First-principles data

Within PBEsol+D3(BJ), cubic perovskite ZnKF3 (Pm-3m) is found to have a lowest ω_opt(Γ) (< 0 if imaginary) of 126.2 cm^-1, a one-third of the trace of the high-frequency dielectric tensor of 2.415, a long-wavelength index of refraction (isotropic average) of 1.554 and a birefringence n∥ − n⊥ relative to the optic axis of 0.000. In the lab, it shows an electronic permittivity of 2.34 (cubic perovskite) and a refractive index of 1.53 (at 589 nm).
Within CHGNet 0.3.0 (machine-learned potential), hexagonal La2O3 (P-3m1) is found to have a volume of 16.7 Å³/atom. Experiment gives La2O3 (Ia-3) a volume of 18.62 Å³/atom (diffraction).
Within DFT-LDA, tetragonal ordered AlP0.75As0.25 (I-42m) is found to have a volume of 20.6 Å³/atom.
Within r2SCAN meta-GGA, orthorhombic PbMn2Sb3O8 (Ama2) is found to have a magnetization M of 0.00 μB/atom.
Within SevenNet-0 (machine-learned potential), orthorhombic Au2Ag2TeSe (Amm2) is found to have a volume of 25.2 Å³/atom.
Within GFN1-xTB (tight binding), orthorhombic ordered WS0.5Se1.5 (Pmn21) (biaxial ε∥ = -0.75%, (001) plane) (remark: doubtful) is found to have an average electron effective mass of 0.56 m_e.
Within rev-vdW-DF2, tetragonal MnPb2N2 (I4/mmm) is found to have a near-Fermi-level density of states (DOS, window half-width ≈ 0.2 eV) of 0.273 states/eV per atom and a highest spin moment of any atom of 3.098 μB.
orthorhombic Al2CuNi (Imm2) (-0.5% [001] uniaxial strain) was studied in GGA-PBEsol, where its longest Ni bond length in the first coordination shell equals 2.780 Å.
Within PET-OMat-S (machine-learned potential), tetragonal Ru2Sr3O7 (biaxial ε∥ = -0.75%, (100) plane) is found to have a ΔE vs. the undeformed cell of 1.190 meV per atom and a mean biaxial stress (tension positive) of -1.896 GPa.
monoclinic PtTiSe4 (P21/m) was studied in rev-vdW-DF2, where its density equals 7.084 g cm⁻³, its average nearest-neighbor distance equals 2.535 Å, its cell parameter a equals 8.407 Å, its unit-cell edge length b equals 3.652 Å, its c equals 8.551 Å and its cell angle beta (conventional cell) equals 93.82 deg.
orthorhombic ordered Ge0.375Si0.625 (Amm2) (-2.4% [010] uniaxial strain) was studied in GGA-PBEsol, where its ΔE vs. the undeformed cell equals 5.833 meV per atom and its longitudinal stress in uniaxial tension (+) or compression (−) equals -3.712 GPa.
MoP (P63/mmc) was studied in revTPSS, where its near-Fermi-level density of states (DOS, window half-width ≈ 0.4 eV) equals 0.435 states/eV per atom.